Calculated properties

Task: estimate the DFT-PBE result for RhCo (R-3m).
Answer: density of electronic states g(E) within roughly 0.2 eV on either side of the Fermi level 1.483 states/eV per atom, avg. Fermi velocity vF 3.626 10⁵ m/s, near-EF spin polarization -20.50 % and max. atomic spin moment ms 1.809 μ_B

Task: estimate the DFT-r2SCAN result for Fe (#225) (+1.6% biaxial strain in the (001) plane, other dimensions held) (remark: doubtful).
Answer: density of electronic states g(E) within roughly 0.2 eV on either side of the Fermi level 1.615 states/eV per atom and avg. Fermi velocity vF 3.732 10⁵ m/s

Task: estimate the RPBE result for intermetallic CoPd (#156).
Answer: density of electronic states g(E) within roughly 0.2 eV on either side of the Fermi level 1.041 states/eV per atom, near-EF spin polarization -70.88 % and max. atomic spin moment ms 2.014 μ_B
Measurements on Co0.5Pd0.5 (alloy, Fm-3m) find an ordered moment of 1.97 μB (for Co, magnetic diffuse neutron scattering).

Task: estimate the DFT-PBEsol result for ordered Hf₀.₆Zr₀.₄N (#166).
Answer: density of electronic states g(E) within roughly 0.2 eV on either side of the Fermi level 0.323 states/eV per atom